AgAuC2N2S2 (space group Cc, monoclinic) by HSEsol → computed band gap E_g 3.26 eV
(11-20)-oriented BaNiCu2 surface (space group R-3m, rhombohedral), thickness t = 4.2 Å by PBEsol → work function 3.54 eV
SbSe2 (space group R-3m, rhombohedral), two-dimensional structure, 4L by rVV10 → energy of cleavage 0.46 J/m2
W4Mo4Cr (space group Fmmm), (010) surface, 18.7 Å film by MACE-MPA-0 (machine-learned potential) → specific surface energy 3.41 J/m2
(010)-oriented FeRhS4 surface (space group P21/c, monoclinic), thickness t = 11.0 Å by r2SCAN+rVV10 → computed band gap E_g 0.22 eV
Cs3MnI5 (space group I4/mcm, tetragonal), neutral Cs self-interstitial, 36-site supercell by HSE06 → computed largest gap near E_F 3.786 eV, computed energy of the lowest unoccupied state relative to the highest occupied state 0.190 eV, total spin moment per cell 19 μB, highest spin magnetic moment among all atomic sites 4.573 μB
(110)-oriented Ti3CN2 surface (space group Cmcm, orthorhombic), thickness t = 8.0 Å by HISS (remark: doubtful: it includes the strain energy of another functional's geometry) → specific surface energy 2.32 J/m2
MnPt2Al4 (space group R-3m, rhombohedral), neutral Mn on the Al site (11-fold site), 28-atom supercell, elemental reference states by PBEsol → defect formation energy 1.47 eV
(001)-oriented Ti3Rh surface (space group Cmcm, orthorhombic), thickness t = 17.5 Å by PBEsol → work function 4.28 eV
Y3ZrO (space group Pm-3m, cubic), neutral Y self-interstitial, 40-site supercell by PBEsol → mean density of states in a window of roughly ±0.4 eV centred on E_F 0.984 states/eV per atom
V2Pt3S3Se7 (space group Cm, monoclinic), two-dimensional structure, 1-layer by r2SCAN+D3(BJ) → computed band gap E_g 0.29 eV
(001)-oriented TiV3 surface (space group Cmcm, orthorhombic), thickness t = 10.5 Å by HSEsol → work function 4.69 eV
CdSiP2 (space group I-42d), Zn substituting for Cd, 10% Zn by PBEsol → computed largest gap near E_F 1.240 eV, computed energy of the lowest unoccupied state relative to the highest occupied state 1.240 eV [expt.: undoped CdSiP2 (I-42d): band gap 2.2 eV]
(100)-oriented high-pressure UO3 surface, thickness t = 7.8 Å by r2SCAN → ionisation energy 7.62 eV
TlGaSe2 (space group I4/mcm), (100) surface, 11.9 Å film by PBEsol → electron affinity χ 4.98 eV
(100)-oriented BaMgPtGe2 surface (space group I-4m2, tetragonal), thickness t = 4.4 Å by PBEsol (remark: doubtful) → mean density of states in a window of roughly ±0.2 eV centred on E_F 0.520 states/eV per atom
Ta2WMoC4 (space group P3m1, trigonal), Hf replacing Ta (site 1 of 2), substitution level 1/8 by r2SCAN+SOC → substitution energy E_sub 0.57 eV
EuHg3 (space group P63/mmc, hexagonal) by r2SCAN (remark: not the ground state) → magnetization M 1.81 Bohr magnetons per atom
HfCoIn5 (space group P4/mmm, tetragonal), Cd replacing In (12-fold site), substitution level 1/20 by HSE06 → mean density of states in a window of roughly ±0.4 eV centred on E_F 0.333 states/eV per atom
Ir2CoAl (space group P3m1) by r2SCAN (remark: doubtful; without LO-TO splitting) → highest Γ-point phonon frequency 370 cm-1
TaMoS4 (space group Pc, monoclinic), two-dimensional structure, 2L by r2SCAN+SOC → work function 6.14 eV
Mg2Cd5STe6 (space group Cm, monoclinic) by PBEsol → computed largest gap near E_F 0.871 eV, computed energy of the lowest unoccupied state relative to the highest occupied state 0.871 eV
Ba3SrCu2Si4O14 (space group Cm, monoclinic) by r2SCAN (remark: doubtful) → hole effective mass (harmonic mean over directions) 2.362 m0
MgCdZn4S6 (space group P3m1, trigonal), neutral missing S atom (site 3 of 6), 36-atom supercell, elemental reference states by PBEsol → defect formation energy 3.80 eV